Simulation summary

compound  space group  system  functional  remark  calculated band gap [eV]  lab value
BAs (boron arsenide)  -  freestanding sheet  SCAN  -  0.99  -
HfS3  P21/m  +1.5% biaxial strain in the (001) plane  PBE0  -  2.96  unstrained HfS3 (ZrSe3 type, P21/m): optical gap 1.95 eV (diffuse reflectance spectroscopy)
hcp cadmium  P63/mmc  uniaxially strained by +2.25% along [11-20], zero transverse strain  DFT (LDA)  -  0.00  unstrained Cd (P63/mmc): band gap 0 eV (a metal, no gap)
chalcopyrite copper gallium diselenide  -  -  DFT-PBEsol  doubtful: the gap is so narrow that the bands may be crossed or inverted  0.14  band gap 1.68 eV (chalcopyrite)
In5GaP2Sb4  Cm  (001) in-plane biaxial strain of -1%  DFT-PBE  -  0.00  -
orthorhombic perovskite barium titanate  -  (001) in-plane biaxial strain of -1.2%  DFT (LDA)  -  2.04  unstrained BaTiO3 (tetragonal, P4mm): band gap 3.2 eV
GaBAs2  R3m  at 12 gigapascals  DFT-PBE  -  0.00  -
cubic barium zirconate  Pm-3m  -  PBE0@PBE  -  5.80  band gap 5.02 eV (powder, diffuse reflectance)
La2NP  R-3m  -  DFT (r2SCAN)  -  0.00  -
YTaO4 (yttrium tantalate)  Imm2  -  DFT (r2SCAN)  -  4.97  YTaO4 (phase not stated): optical gap 5.0 eV (luminescence excitation spectrum)
YScAlN3  P3m1  +1.6% uniaxial strain along [1-100]  LAK  -  1.01  -
Hf2NbO6  P-3m1  -  PW91  -  0.00  -
LaOBiTe2  P4/nmm  -  DFT (LDA)  -  0.47  -
Ta3SnS6  P63/mcm  (11-20) in-plane biaxial strain of -1%  DFT-PBEsol  -  0.00  -
Li2CdSnS4  Pmn21  (001) in-plane biaxial strain of +2.4%  rev-vdW-DF2  -  1.80  unstrained Li2CdSnS4 (orthorhombic, Pmn21): band gap 3.26 eV
Sn3SSe2  P-3m1  using the Pb3SSe2 cell parameters  MS2  -  0.00  -